- SnGeSi10 [Pm]: revPBE (remark: doubtful: the gap is so narrow that the bands may be inverted) me* 0.27 m0
- Ca6As3Br2Cl [P31m, no. 157]: DFT-PBEsol average electronic part of the relative permittivity 5.270, zero-frequency electronic refractive index (directional average) 2.296
- ordered Sn0.25Si0.25Ge0.5(110) [I-42d, no. 122], 8.3 Å film, hydrogen-capped: DFT (LDA) calculated direct band gap 1.239 eV
- Rb2S(010) [Pnma, no. 62], 5.0 Å film: DFT-PBEsol mean nearest-neighbor separation 3.122 Å, slab thickness between the outermost nuclei 2.900 Å, smallest interatomic separation 3.121 Å
- RhCuAl4(100) [I422, no. 97], 12.0 Å film: DFT-PBEsol work function Φ 4.32 eV
- hexagonal diamond Si [P6_3/mmc, no. 194]: WC volume per atom 20.4 Å3/atom; vs experimental value: Si (Fd-3m): volume 20.02 Å³/atom (diffraction)
- Sr2LaTaAs4 [C2/m], (100) surface, 14.3 Å film: revPBE (remark: doubtful: it includes the strain energy of another functional's geometry) specific surface energy 0.99 J/m^2
- GaP, neutral point defect Ga_P, 32-atom cell: DFT-r2SCAN (remark: doubtful: the moment doesn't fit the electron count, so bands are partly filled on this k-mesh) calculated largest spacing between adjacent energy levels near the Fermi level 1.153 eV, calculated energy gap between occupied and unoccupied states 0.000 eV; vs experimental value: undoped GaP (zinc blende, F-43m): band gap 2.26 eV (indirect)